Mn7Pd9 in I4/mmm by r²SCAN -> lattice parameter a 8.029 angstrom, unit-cell edge length c 7.327 angstrom, density 9.438 g/cm³, nearest-neighbor distance averaged over all atoms 2.679 angstrom
Al₅W in R32 by MACE-MPA-0 (machine-learned potential) -> mean atomic volume 15.1 Å^3/atom
Mo2IrCo in P4/mmm by WC -> N(E) within ~0.2 eV of EF 0.603 states/eV per atom, mean Fermi speed 5.484 10⁵ m/s
AlYLu₂O₆ in R3̄ by PBEsol -> me* 0.44 mₑ
ZrIr2Co in P4/mmm by HSE06 -> mean atomic volume 14.4 Å^3/atom
Mn₃AsCl₂Br in Pm, biaxially strained by -1.5% in the (010) plane, cell otherwise fixed by LDA -> total magnetic moment per atom 2.05 μ_B/atom
Ir₂MnTa in Pmmm, biaxial ε∥ = -0.75%, (001) plane by PBEsol (remark: not the ground state) -> lattice parameter a 3.725 angstrom, b lattice parameter 3.847 angstrom, unit-cell edge length c 3.925 angstrom, density 18.31 g/cm³, nearest-neighbor distance averaged over all atoms 2.677 angstrom, minimum first-shell distance around Mn 2.677 angstrom
2H-WSe₂, shear strain of +1.12% between the [11̄00] and [112̄0] directions by rev-vdW-DF2 -> computed minimum direct band gap 1.515 eV; vs experimental value: unstrained WSe2 (P63/mmc): smallest direct gap 1.69 eV (0 K, reflectance of the A exciton)
TaTiRuO₆ in P4₂nm by BEEF-vdW -> N(E) within ~0.4 eV of EF 0.316 states/eV per atom, DOS spin polarization near EF -69.43 %, largest atomic spin magnetic moment 0.775 μ_B
AlGaCu₂S₄ in I4̄, -1.5% [110] uniaxial strain by r²SCAN -> computed minimum direct band gap 1.758 eV
PbCO3 in Pmmn by rev-vdW-DF2 (remark: doubtful: two programs disagree under rev-vdW-DF2) -> me* 1.65 mₑ
Ni₂GeSi in P2₁ by PBEsol -> formation enthalpy -0.33 eV atom⁻¹
Cd3SnS3Te in Amm2, on the lattice of Pb3SnS3Te by HSE06 -> computed minimum direct band gap 1.218 eV
HfBaSb₂O₈ in C2/m, biaxial ε∥ = +0.75%, (001) plane by HSE06 -> me* 0.48 mₑ
C₃₄H₂₆ in P1̄, at 1.5 GPa by rVV10 -> mean atomic volume 8.6 Å^3/atom; vs experimental value: C34H26 (P-1) at ambient pressure: volume 10.18 Å³/atom (293 K, diffraction)
C₁₂H₈O₄S₄ in C222₁, biaxial ε∥ = -2.4%, (001) plane by r2SCAN+D3(BJ) -> mean atomic volume 10.4 Å^3/atom; vs experimental value: unstrained C12H8O4S4 (C2221): volume 11.22 Å³/atom (293 K, diffraction)
GaNi₆Fe₅ in C2/m by MACE-MPA-0 (machine-learned potential) -> formation enthalpy -0.10 eV atom⁻¹
Al₄CoPt₂Ir in Cmmm by SevenNet-l3i5 (machine-learned potential) -> formation enthalpy -0.89 eV atom⁻¹
tetragonal CHN, at 0.5 GPa by HSE06+BSE -> electron–hole binding energy of the lowest direct excitonic state 4.438 eV, spectral position of the lowest-energy bright exciton 5.163 eV, n(589 nm) with excitonic effects 1.633
matlockite-type PbFBr by WC (remark: doubtful: it includes the strain energy of another functional's geometry) -> formation enthalpy -1.70 eV atom⁻¹
Ti₂MgO₄ spinel in Fd3̄m by LDA (remark: doubtful: it includes the strain energy of another functional's geometry) -> formation enthalpy -3.23 eV atom⁻¹
HfCs₂ClBr₅ in I4mm by PET-MAD-S 1.6 (machine-learned potential) -> compression modulus 12 GPa
Ti₃TaSe₆Te₂ in P6̄m2 by HSE06+D3(BJ) (remark: doubtful: it includes the strain energy of another functional's geometry) -> formation enthalpy -0.94 eV atom⁻¹
AlB2-type MgB₂ in P6/mmm by r²SCAN -> lowest optical phonon frequency at Γ (imaginary shown as negative) 342.5 1/cm
TaTi₃C₃ in Cmcm by r²SCAN -> density 7.362 g/cm³, nearest-neighbor distance averaged over all atoms 2.117 angstrom, lattice parameter a 8.712 angstrom, b lattice parameter 8.630 angstrom, unit-cell edge length c 4.327 angstrom, mean distance between the tantalum site and the 3 closest atoms 2.170 angstrom
MgHg3S4 in R3m by LDA (remark: doubtful: the gap is so narrow that the bands may be crossed or inverted) -> computed minimum direct band gap 0.085 eV
Zr₂HfN in Cmmm by PBEsol -> transverse sound velocity vt of the polycrystalline aggregate 2.575 km s⁻¹, elastic-constant Debye temperature TD 331.1 K
BiLiS in P2₁/m by vdW-DF2 (remark: without LO-TO splitting) -> top zone-centre optical mode 312 1/cm
BiSnAg in F4̄3m by r²SCAN -> lattice parameter a 6.912 angstrom, density 8.761 g/cm³, nearest-neighbor distance averaged over all atoms 2.993 angstrom
Y2Pt2In in P4/mbm, +3% biaxial strain in the (001) plane, other dimensions held by PBEsol -> strain energy per atom 27.05 meV/atom, mean in-plane stress (negative in compression) 6.396 GPa
VTaHf₂S₈ in P3m1, at the lattice parameters of Hf₂TaZrS₈ by r²SCAN (remark: doubtful) -> N(E) within ~0.4 eV of EF 0.349 states/eV per atom
SiCoGe in Pnma by PBEsol+DMFT -> maximum PM-phase persistent d-shell moment 0.139 μ_B, largest instantaneous d-electron local moment 1.338 μ_B, quasiparticle mass renormalisation 1.264